When ordered Sn0.5Si0.5 (space group No. 216) (-3% biaxial strain in the (111) plane) is calculated with PBEsol (remark: without LO-TO splitting), the top optical phonon is 362 cm-1. We ran SCAN on Hg2BiCl (space group R3m) (remark: doubtful: it includes the strain energy of another functional's geometry) and found that its energy of formation is -0.15 eV/atom. We ran MACE-MPA-0 (machine-learned potential) on SnTiSi2O8 (space group No. 65) and found that its lowest optical phonon at the zone centre (negative if imaginary) is 156.2 cm⁻¹. When 3R-MoSSe (-2% uniaxial strain along [11-20]) is calculated with rev-vdW-DF2, the hole mass (harmonic mean over directions) is 0.896 m_e, the energy relative to the unstrained cell is 4.631 meV/atom and the uniaxial stress, positive in tension is -3.907 GPa. We ran MACE-MPA-0 (machine-learned potential) on ScInNb2O8 (space group No. 3) and found that its shear modulus (Hill average) is 58.92 GPa, its Young's modulus (Hill average) is 157.0 GPa, its Poisson's ratio (Hill average) is 0.333, its longitudinal speed of sound in a polycrystal is 6.654 km/s, its transverse speed of sound in a polycrystal is 3.332 km/s and its elastic Debye temperature is 481.4 K. We ran PBEsol on In2GaAs3 (space group No. 44) and found that its volume is 26.2 Å³/atom. When PdAuSn4Sb4 (space group No. 21) (-1.2% uniaxial strain along [010]) is calculated with PBEsol (remark: doubtful), the density of states within about 0.2 eV of the Fermi level is 0.463 states/eV per atom and the energy relative to the unstrained cell is 0.829 meV/atom. We ran r2SCAN on ordered Sn0.125Si0.875C (space group No. 160) and found that its hole mass (harmonic mean over directions) is 0.608 m_e. We ran r2SCAN+SOC on Na2PdAgF6 (space group No. 225) and found that its density of states within about 0.2 eV of the Fermi level is 0.383 states/eV per atom. We ran LDA (VWN) on hcp Cu (+2.25% biaxial strain in the (10-10) plane, other dimensions held) and found that its density of states within about 0.2 eV of the Fermi level is 0.333 states/eV per atom and its mean Fermi velocity is 9.642 10⁵ m/s. We ran PBEsol on Ti2NI (space group No. 187) and found that its density of states within about 0.2 eV of the Fermi level is 0.696 states/eV per atom and its mean Fermi velocity is 2.395 10⁵ m/s. In experiments on CaCH2O3Cl (C2/m), b = 7.38 Å (single crystal, 297 K, single-crystal X-ray diffraction, on the paper's own axes). We ran r2SCAN on novgorodovaite (CaCH2O3Cl) (-1% biaxial strain in the (001) plane) and found that its lattice constant a is 9.708 Å, its lattice constant b is 7.255 Å, its lattice constant c is 6.904 Å, its density is 2.460 g/cm³, its mean distance to the nearest neighbour is 1.408 Å and its shortest distance from C to its first shell of neighbours is 1.259 Å. When Mg2AgPt (space group Fm-3m) (at 8 GPa) is calculated with PBEsol, the lattice constant a is 6.257 Å, the density is 9.531 g/cm³, the mean distance to the nearest neighbour is 2.709 Å and the mean distance from the Pt site to its 8 nearest neighbours is 2.709 Å. We ran PBEsol on Y2O3 (space group Pbcn) and found that its mean electron mass is 1.13 m_e. We ran r2SCAN on AgMgHBr2 (space group No. 10) (remark: doubtful) and found that its hole mass (harmonic mean over directions) is 0.917 m_e. We ran PBEsol on ThGeSe (space group No. 139) (-1.2% uniaxial strain along [100]) and found that its density of states within about 0.2 eV of the Fermi level is 0.192 states/eV per atom, its energy relative to the unstrained cell is 1.312 meV/atom and its uniaxial stress, positive in tension is -1.525 GPa. We ran PBE+D3(BJ) on CuPt-ordered Ga0.5Al0.5As (-1.5% uniaxial strain along [1-100]) and found that its energy relative to the unstrained cell is 1.757 meV/atom and its uniaxial stress, positive in tension is -1.640 GPa. When ordered Sn0.25Si0.75C (space group No. 156) is calculated with LAK, the calculated band gap is 1.87 eV. We ran optB88-vdW on LuYAl2O6 (space group No. 123) (on the lattice of LaYAl2O6) and found that its hole mass (harmonic mean over directions) is 0.770 m_e. When Zr2FeSe2S2 (space group No. 8) is calculated with PBE, the largest spin moment on one atom is 2.233 μB. We ran PET-OMat-S (machine-learned potential) on AlScFe2O6 (space group No. 146) and found that its shear modulus (Hill average) is 90.56 GPa, its Young's modulus (Hill average) is 234.2 GPa, its elastic constant C11 is 330.0 GPa, its elastic constant C12 is 147.1 GPa, its elastic constant C13 is 116.9 GPa and its elastic constant C33 is 285.1 GPa. Experimentally, ZnSiO3 (C2/c) has a volume of 11.05 Å³/atom (diffraction). We ran rigid-ion Morse (force field) on ilmenite-type ZnSiO3 (space group No. 148) and found that its volume is 9.1 Å³/atom. We ran rSCAN on Co3Pt2Ni3 (space group No. 115) (+1.6% biaxial strain in the (001) plane, other dimensions held) and found that its net moment is 1.15 μB/atom. We ran PBE+U on BaSrCoO3 (space group C2/c) and found that its energy of formation is -2.45 eV/atom.